First-principles data

Compound  Symmetry  Functional  Cell volume per atom [Å³ per atom]  experiment
MgCdS2  P4/mmm, tetragonal  DFT-PBEsol  18.7  -
metacinnabar (HgS)  -  DFT-PBEsol  25.5  volume 25.05 Å³/atom (diffraction)
rock salt YSb  Fm-3m, cubic  DFT-PBEsol  28.6  volume 29.28 Å³/atom (diffraction)
CuAgBr2  P-4m2, tetragonal  r2SCAN+D4  25.7  -
bct Si  I4/mmm, tetragonal  r2SCAN+rVV10  21.2  Si (Fd-3m): volume 20.02 Å³/atom (diffraction)
Zr2VRe3  P63/mmc  DFT-PBE  17.3  -
MgSiP2  Pna2_1, orthorhombic  DFT-PBE  21.3  MgSiP2 (I-42d): volume 20.65 Å³/atom (diffraction)
PtCoO2  R-3m, rhombohedral  DFT-PBE  10.5  -